Calculated properties

Na2WO4 (space group Fd-3m); CHGNet 0.3.0 (machine-learned potential); volume per atom: 14.3 Å3/atom; vs expt.: volume 13.59 Å³/atom (298 K, diffraction)